[LDA] ordered AlP0.5As0.5 (R3m, #160), -1.2% biaxial strain in the (0001) plane: calculated min. direct gap = 2.066 eV
[r2SCAN] cubic K2SiF6 (Fm-3m, #225) (remark: without LO-TO splitting): top zone-centre optical mode = 733 cm^-1; vs experimental value: highest zone-centre phonon 740 cm⁻¹ (powder, infrared absorption in Nujol mull)
[PBEsol] NiK2O2 (I4/mmm, #139): mean atomic volume = 19.4 Å³/atom; vs experimental value: volume 20.06 Å³/atom (diffraction)
[HSE06@PBE] Ga2CdTe4 (I-4, #82), on the lattice of CdIn2Te4: calculated E_gap = 1.36 eV
[HSE03] Al2GaN3 (Cm, #8), Cm order with 44% unlike pairs: calculated min. direct gap = 4.230 eV; vs experimental value: Al2GaN3 (alloy, P63mc): band gap 4.87 eV (film, optical transmittance and reflectance)
[PET-OMAD-S (machine-learned potential)] Al3In5P7As (Cm, #8), -1.5% biaxial strain in the (001) plane: mean atomic volume = 23.4 Å³/atom
[PBEsol] Mn2SrBaO6 (Fm-3m, #225) (remark: not the ground state): calculated E_gap = 0.00 eV
[PET-OMat-S (machine-learned potential)] ZrSc2As2Se2 (Pmmm, #47), +4.5% biaxial strain in the (010) plane: E(ε) − E(0) = 51.95 meV/atom, direction-averaged in-plane stress σ_ip (positive for tension) = 7.225 GPa
[PBEsol] SnHfPb2O6 (P4mm, #99), +1% biaxial strain in the (001) plane: strain along the (001) plane normal = -0.713 %
[PBE+D3(BJ)] VAuO2 (R-3m, #166), +1.5% uniaxial strain along [0001] (remark: doubtful): unit cell dimension c = 23.67 Å
[rev-vdW-DF2] B6N5As (P-6m2): m_h* (harmonic average over directions) = 0.424 m_0
[vdW-DF-C09] CdCl2-type MnCl2 (remark: not the ground state): lowest Γ-point phonon frequency excluding acoustic modes (imaginary reported as negative) = 148.6 cm^-1
[PBE+D3(BJ)] 3R-MoSSe (R3m, #160), +1% biaxial strain in the (0001) plane: strain along the (0001) plane normal = -0.572 %
[PBEsol+D3(BJ)] normal spinel SnMg2O4 (Fd-3m, #227): calculated E_gap = 2.10 eV
[PBEsol] rocksalt LaSb, +1% biaxial strain in the (001) plane: E(ε) − E(0) = 2.831 meV/atom, direction-averaged in-plane stress σ_ip (positive for tension) = 1.469 GPa
[LDA] ordered Zn0.5Hg0.5Te (R3m, #160), -2% biaxial strain in the (0001) plane (remark: without LO-TO splitting): top zone-centre optical mode = 184 cm^-1
[PBE] Cu2InGaS4 (I-4) (remark: doubtful: the gap is so narrow that the bands may be inverted): m_h* (harmonic average over directions) = 0.208 m_0
[WC] CrLaGe2 (Cmcm, #63), +2.25% shear strain between [100] and [001]: density of states within about 0.2 eV of the Fermi energy = 0.581 states/eV per atom, spin polarisation near the Fermi level = -12.02 %, maximum site-projected spin moment = 3.290 Bohr magnetons
[GFN1-xTB (tight binding)] ordered Ge0.8Si0.2 (Imma, #74), -1% biaxial strain in the (010) plane: E(ε) − E(0) = 2.044 meV/atom, direction-averaged in-plane stress σ_ip (positive for tension) = -1.341 GPa
[PBE] ordered Sn0.5Si0.5O2 (C2221, #20): longest Si–neighbour distance in the first coordination sphere = 1.643 Å
[r2SCAN] ordered W0.125Mo0.875 (P2/m, #10): density of states within about 0.2 eV of the Fermi energy = 0.566 states/eV per atom
[PBE+D3(BJ)] MoSeTe (P21/m, #11), -1.6% biaxial strain in the (001) plane: density of states within about 0.4 eV of the Fermi energy = 0.320 states/eV per atom, E(ε) − E(0) = 5.451 meV/atom, direction-averaged in-plane stress σ_ip (positive for tension) = -2.313 GPa
[LDA] VCo2Ge (Fm-3m): density of states within about 0.2 eV of the Fermi energy = 1.334 states/eV per atom, mean Fermi velocity ⟨v_F⟩ = 1.555 10⁵ m/s, spin polarisation near the Fermi level = -2.57 %, maximum site-projected spin moment = 0.831 Bohr magnetons
[r2SCAN+D3(BJ)] ZrSe2 (P63/mmc, #194): E_form = -1.41 eV atom⁻¹